Computed values

HSEsol run on In4Ga3As7 (Cm, monoclinic) finished: computed maximum bandgap in the neighbourhood of the Fermi energy = 0.369 eV, computed energy gap between occupied and unoccupied states = 0.369 eV
WC run on GeSi5N8 (Pm), O substituting for N (site 6 of 8), 1 in 16 finished: computed maximum bandgap in the neighbourhood of the Fermi energy = 3.340 eV, computed energy gap between occupied and unoccupied states = 0.000 eV
DFT-LDA run on CdZn3S3Se (Cm, monoclinic), neutral Zn antisite on the Cd site, +1.6% biaxial strain in the (001) plane of the ordered structure, 32-atom supercell finished: computed maximum bandgap in the neighbourhood of the Fermi energy = 1.181 eV, computed energy gap between occupied and unoccupied states = 1.181 eV
GGA-PBE run on Zn3S2Se (Imm2) finished: computed maximum bandgap in the neighbourhood of the Fermi energy = 1.776 eV, computed energy gap between occupied and unoccupied states = 1.776 eV
r2SCAN meta-GGA run on GeSiO4 (C222_1, orthorhombic) finished: computed maximum bandgap in the neighbourhood of the Fermi energy = 5.038 eV, computed energy gap between occupied and unoccupied states = 5.038 eV
HSE06@PBE run on Sb2SSeI2 (Pmn2_1, orthorhombic) finished: computed maximum bandgap in the neighbourhood of the Fermi energy = 2.094 eV, computed energy gap between occupied and unoccupied states = 2.094 eV
r2SCAN meta-GGA run on rock-salt CsCl (Fm-3m), Ba substituting for Cs, 1 in 16 finished: computed maximum bandgap in the neighbourhood of the Fermi energy = 5.264 eV, computed energy gap between occupied and unoccupied states = 0.000 eV; vs measured: undoped CsCl (Pm-3m): band gap = 8.1 eV
PBEsol+D3 run on LiInO2 (P4/nmm, tetragonal), (001) biaxial strain ε∥ = +1.5%, ordered-cell indexing finished: computed maximum bandgap in the neighbourhood of the Fermi energy = 1.173 eV, computed energy gap between occupied and unoccupied states = 1.173 eV; vs measured: LiInO2 (I41/amd): optical gap = 4.0 eV (from a Tauc plot, at an unstated temperature, by diffuse reflectance, on a powder)
DFT-LDA run on In2Ga2AlN5 (Imm2, orthorhombic), N-site C (next to 2 Al and 2 In), with 20% carbon finished: computed maximum bandgap in the neighbourhood of the Fermi energy = 0.743 eV, computed energy gap between occupied and unoccupied states = 0.000 eV
HSE06@PBE run on Ge3Si (C2/m, monoclinic), neutral Si antisite on the Ge site (site 2 of 2), +0.8% biaxial strain in the (100) plane (cubic {111}), 32-atom supercell finished: computed maximum bandgap in the neighbourhood of the Fermi energy = 0.780 eV, computed energy gap between occupied and unoccupied states = 0.780 eV
HSE06 hybrid DFT run on MoS2, neutral S vacancy in a sheet, +1.2% in-plane biaxial strain, 36-atom supercell finished: computed maximum bandgap in the neighbourhood of the Fermi energy = 1.620 eV, computed energy gap between occupied and unoccupied states = 1.620 eV
HSE06 hybrid DFT run on Y3InN4 (R-3m, rhombohedral), Y-site Cd (site 1 of 2), 1 out of 12 finished: computed maximum bandgap in the neighbourhood of the Fermi energy = 1.725 eV, computed energy gap between occupied and unoccupied states = 0.000 eV, total magnetic moment per cell = 0.999 μ_B, highest spin moment of any atom = 0.135 μ_B
HSE06 hybrid DFT run on Sn2GeSiO8 (Imm2) finished: computed maximum bandgap in the neighbourhood of the Fermi energy = 3.601 eV, computed energy gap between occupied and unoccupied states = 3.601 eV
HSE06@PBE run on Sn3Ge3N8 (R3, rhombohedral), N-site C (next to 3 Ge), 1 out of 16 finished: computed maximum bandgap in the neighbourhood of the Fermi energy = 1.794 eV, computed energy gap between occupied and unoccupied states = 1.794 eV, total magnetic moment per cell = 1 μ_B, highest spin moment of any atom = 0.236 μ_B
HSE06 hybrid DFT run on CoAl2O4 (Fd-3m, cubic), Co-site Mn, 1 out of 4 finished: computed maximum bandgap in the neighbourhood of the Fermi energy = 4.756 eV, computed energy gap between occupied and unoccupied states = 4.756 eV, total magnetic moment per cell = 2 μ_B, highest spin moment of any atom = 4.495 μ_B; vs measured: CoAl2O4 (Fd-3m): band gap = 3.9 eV (powder, nanostructure, diffuse reflectance)
PW91 run on Si (R-3m, rhombohedral), P at a substitutional site, -2.4% (111) epitaxial strain, dopant fraction 1/32 finished: computed maximum bandgap in the neighbourhood of the Fermi energy = 0.285 eV, computed energy gap between occupied and unoccupied states = 0.000 eV; vs measured: undoped Si (phase not stated): band gap = 1.12 eV (near room temperature)
r2SCAN+D3(BJ) run on Cd3Se2Te (P3m1) finished: computed maximum bandgap in the neighbourhood of the Fermi energy = 0.589 eV, computed energy gap between occupied and unoccupied states = 0.589 eV
HSE06@PBE run on Zr2MoWO10 (Cm, monoclinic), O-site N (site 7 of 8), with 10% nitrogen finished: computed maximum bandgap in the neighbourhood of the Fermi energy = 1.637 eV, computed energy gap between occupied and unoccupied states = 1.637 eV, total magnetic moment per cell = 1 μ_B, highest spin moment of any atom = 0.215 μ_B
PBE+D4 run on MgZn5O6 (P31m), Al substituting for Zn (site 2 of 2), 1 in 15 finished: computed maximum bandgap in the neighbourhood of the Fermi energy = 1.062 eV, computed energy gap between occupied and unoccupied states = 0.000 eV
optB88-vdW run on InGaP2 (P3m1, trigonal), neutral In vacancy, 36 atoms per supercell finished: computed maximum bandgap in the neighbourhood of the Fermi energy = 0.298 eV, computed energy gap between occupied and unoccupied states = 0.000 eV; vs measured: undoped Ga0.5In0.5P (alloy, F-43m): band gap = 1.98 eV
rev-vdW-DF2 run on WMoTe4 (P-3m1, trigonal), Te-site P (site 2 of 4), with 4.17% phosphorus finished: computed maximum bandgap in the neighbourhood of the Fermi energy = 0.238 eV, computed energy gap between occupied and unoccupied states = 0.000 eV
GGA-PBEsol run on GaAlB2N4 (Cm), Mg substituting for Ga, 1 in 4 finished: computed maximum bandgap in the neighbourhood of the Fermi energy = 3.681 eV, computed energy gap between occupied and unoccupied states = 0.000 eV
HSE06 hybrid DFT run on LiTaO3 (Cmcm, orthorhombic) finished: computed maximum bandgap in the neighbourhood of the Fermi energy = 5.261 eV, computed energy gap between occupied and unoccupied states = 5.261 eV; vs measured: LiTaO3 (R3c): band gap = 4.7 eV
r2SCAN meta-GGA run on GeSi4C5 (R3m, rhombohedral), Si-site Sb (site 2 of 4), 1 out of 16 finished: computed maximum bandgap in the neighbourhood of the Fermi energy = 1.891 eV, computed energy gap between occupied and unoccupied states = 0.000 eV